Benchmark for tetragonal BaNi2As2

Band gap
- calculated, LDA (VWN): 0.00 eV
- calculated, SCAN: 0.00 eV
- calculated, GGA-PBEsol: 0.00 eV
- calculated, HISS: 0.00 eV
- calculated, RPBE: 0.00 eV
- calculated, rSCAN: 0.00 eV
- calculated, revPBE: 0.00 eV
- calculated, GGA-PBE: 0.00 eV
- calculated, optB86b-vdW: 0.00 eV
- calculated, DFT-LDA: 0.00 eV
- calculated, r²SCAN: 0.00 eV
- calculated, r2SCAN+rVV10: 0.00 eV
- calculated, HSE: 0.00 eV
- calculated, PBEsol+DMFT: 0.00 eV
- measured: 0 eV (metallic, no gap)

Plasma energy
- calculated, r2SCAN, from the Fermi surface: 4.55 eV
- calculated, GGA-PBEsol: 4.62 eV
- calculated, r²SCAN: 4.56 eV
- calculated, r2SCAN, from the optical spectrum: 4.54 eV
- calculated, r2SCAN+rVV10, from the optical spectrum: 4.58 eV
- measured: 4.33 eV (roughly, in the basal plane, from the sum rule up to 7,500 cm⁻¹, at 300 K, by optical reflectance, on a single crystal)
- measured: 4.67 eV (single crystal, in the basal plane, 300 K, reflectance)

Lattice constant a
- calculated, r²SCAN: 4.093 Å
- calculated, GGA-PBE: 4.152 Å
- calculated, GGA-PBEsol: 4.067 Å
- measured: 4.136 Å (ThCr2Si2 type, single crystal, 200 K, single-crystal neutron diffraction)
- measured: 4.147 Å (ThCr2Si2-type tetragonal, 300 K)